Computed values

PdCu$_{3}$Au (#8) (pressure: 8 GPa) was studied in DFT (PBEsol), where its DOS within ~0.2 eV of E$_{F}$ equals 0.317 states/eV per atom.

Li2InGaSe4 (I-42m) was studied in DFT (LDA), where its hole conductivity effective mass (directional harmonic mean) equals 0.236 m_e, its G$_{VRH}$ equals 16.19 GPa, its aggregate Young's modulus Y (VRH) equals 40.60 GPa, its Hill-averaged Poisson ratio equals 0.254 and its polycrystalline longitudinal sound velocity equals 3.211 km/s.

Cr$_{4}$CP$_{3}$ (#5) was studied in PBEsol+DMFT, where its largest persistent d-electron local moment in the paramagnet equals 0.362 μB, its instantaneous d-shell moment (maximum over sites) equals 1.961 μB and its ratio of the quasiparticle effective mass to the band mass equals 1.328.

Hf$_{6}$PtAl$_{2}$ (#189) was studied in DFT (r2SCAN) (remark: doubtful: two programs disagree under PBEsol), where its extinction coefficient at 193 nm equals 1.947.

SrMg$_{2}$NiF$_{8}$ (#10) (parallel (FM) spin order) was studied in mTASK, where its net magnetization equals 0.2 μB per atom.

Li$_{3}$CeSb$_{2}$ (#164) (strained +2.4% in shear between [11$\bar{2}$0] and [1$\bar{1}$00]) was studied in WC, where its maximum local spin moment equals 0.803 μB, its E(ε) − E(0) equals 1.564 meV/atom and its shear stress equals 0.964 GPa.

Within mBEEF, Ti$_{4}$InAs$_{3}$ (#194) (biaxial ε$_{∥}$ = +3%, (11$\bar{2}$0) plane) is found to have a DOS within ~0.4 eV of E$_{F}$ of 0.675 states/eV per atom.

Sc$_{2}$TiBiO$_{6}$ (#146) was studied in DFT (LDA), where its maximum local spin moment equals 0.542 μB.

C$_{4}$H$_{2}$N$_{10}$O$_{7}$ (#7) (pressure: 1.5 GPa) was studied in r²SCAN+D3(BJ) (remark: doubtful), where its m$_{e}$* equals 5.59 m_e.

Within DFT (PBEsol), Ni2SnSb (P-6m2) is found to have a θ$_{D}$^el of 333.8 K.

C$_{2}$H$_{9}$N$_{11}$O$_{8}$ (#15) (pressure: 1 GPa) was studied in r²SCAN+D3(BJ) (remark: doubtful: two programs disagree under rVV10), where its hole conductivity effective mass (directional harmonic mean) equals 4.897 m_e.

PbGeBr$_{4}$ (#12) was studied in DFT (LDA) (remark: without LO-TO splitting), where its top zone-centre optical mode equals 173 cm-1.

When Bi2O3 (P-421c) is measured, the volume is 16.91 Å³/atom (diffraction). Bi2O3 (R3m) was studied in vdW-DF2 (remark: doubtful: it relaxed to a cell whose proportions differ from the given one's by over 8%), where its atomic volume equals 22 Å^3/atom.

TaGe$_{2}$ (tantalum digermanide) (#62) (using the MoGe$_{2}$ cell parameters) was studied in SOGGA, where its DOS within ~0.4 eV of E$_{F}$ equals 0.463 states/eV per atom.

Within DFT (r2SCAN), orthorhombic TiNiSi (uniaxial strain ε = +2% along [100]) is found to have a DOS within ~0.4 eV of E$_{F}$ of 0.476 states/eV per atom, an E(ε) − E(0) of 3.703 meV/atom and a uniaxial normal stress (compression negative) of 4.746 GPa.

Within vdW-DF3-opt2, KCl2 (Fm-3m) is found to have a DOS within ~0.2 eV of E$_{F}$ of 2.381 states/eV per atom and a mean Fermi velocity ⟨v$_{F}$⟩ of 1.765 10⁵ m/s.

Within hybrid DFT (HSE06), HfTi2Cr2N5 (R-3m) (remark: not the ground state) is found to have a calculated energy gap of 0.0 eV.

Within DFT (PBEsol), Ga$_{2}$PSb (#26) is found to have an E$_{form}$ of -0.2 eV atom⁻¹.

Within DFT (PBEsol), Ruddlesden-Popper Sr2HfO4 (I4/mmm) is found to have a G$_{VRH}$ of 76.07 GPa, an aggregate Young's modulus Y (VRH) of 191.9 GPa, a C$_{11}$ of 285.0 GPa, a C$_{12}$ of 47.65 GPa and a C$_{13}$ of 72.99 GPa.

Within DFT (r2SCAN), In$_{2}$TeSe (#46) is found to have a calculated energy gap of 0.0 eV.

C$_{5}$H$_{5}$Br$_{2}$N (#29) (pressure: 1.5 GPa) was studied in PET-MAD-S 1.6+D3(BJ) (machine-learned potential), where its lowest q = 0 optical phonon frequency ν$_{opt}$ (minus sign if imaginary) equals 19.24 cm-1.

TcCuF6 (R-3) (-1.5% biaxial strain in the (0001) plane) was studied in DFT (r2SCAN), where its a equals 4.844 angstrom, its lattice constant c equals 14.08 angstrom, its mass density equals 4.794 g/cm^3, its average nearest-neighbor distance ⟨d$_{NN}$⟩ equals 1.929 angstrom, its shortest center-to-vertex distance in the F coordination polyhedron equals 1.913 angstrom and its distance from fluorine to the furthest atom in its first coordination sphere equals 2.039 angstrom.

As measured, unstrained SiC (moissanite) has a refractive index of 2.65 (single crystal, synthetic gemstone). Within DFT (PBEsol), 8H-silicon carbide (strained +5.4% in shear between [11$\bar{2}$0] and [1$\bar{1}$00]) is found to have a photon energy at which the absorption coefficient reaches 10 μm⁻¹ of 4.468 eV, a reflectance R at λ = 589 nm of 23.02 %, a real refractive index (589 nm) of 2.844, an extinction coefficient at 589 nm of 0.000, a real refractive index (193 nm) of 3.942 and an extinction coefficient at 193 nm of 2.236.

Within DFT (PBEsol), V$_{2}$NiAs (#11) is found to have a DOS within ~0.2 eV of E$_{F}$ of 0.880 states/eV per atom.

CeAg₃As₂ (P3̄m1) (on the lattice of CeAg3Sb2) was studied in rMS-RPBEl, where its DOS within ~0.2 eV of E$_{F}$ equals 0.383 states/eV per atom, its spin polarization P close to the Fermi level equals 94.40 % and its maximum local spin moment equals 0.970 μB.

CdBe7S5Se3 (P3m1) was studied in SevenNet-0 (machine-learned potential), where its C$_{44}$ equals 28.44 GPa, its Hill-averaged Poisson ratio equals 0.293, its polycrystalline longitudinal sound velocity equals 5.750 km/s, its polycrystalline transverse sound velocity equals 3.109 km/s and its θ$_{D}$^el equals 403.8 K.

Measurements on NpAs2 (P4/nmm) find an ordered moment of 1.45 μB (single crystal, for Np, ferromagnetic phase below 18 K, moments along c, neutron diffraction). Within PBEsol+SOC, NpAs$_{2}$ (neptunium diarsenide) (#64) is found to have a DOS within ~0.4 eV of E$_{F}$ of 1.696 states/eV per atom, a maximum local spin moment of 2.990 μB and a max. abs. orbital moment on a single atom of 2.751 μB.

Within PBEsol+D3(BJ), CuC$_{2}$N$_{3}$ (copper(I) dicyanamide) (#63) (remark: doubtful) is found to have a hole conductivity effective mass (directional harmonic mean) of 1.075 m_e.

Within DFT (PBEsol), PtCo$_{2}$Pd (#156) is found to have a bulk elastic modulus of 237 GPa.

MnFe$_{8}$Pt$_{2}$Pd (#38) (strained +6.75% in shear between [001] and [010]) was studied in DFT (PBEsol) (remark: not the ground state), where its spin polarization P close to the Fermi level equals -27.25 %, its maximum local spin moment equals 3.120 μB, its E(ε) − E(0) equals 0.113 meV/atom and its shear stress equals 0.055 GPa.

Within mBEEF, MoCo2Al3 (P4/mmm) is found to have an atomic volume of 12 Å^3/atom.

IrSeF (P3m1) (on the lattice of IrSF) was studied in r²SCAN+D3(BJ), where its C$_{33}$ equals 91.52 GPa, its C$_{44}$ equals 37.16 GPa and its Hill-averaged Poisson ratio equals 0.325.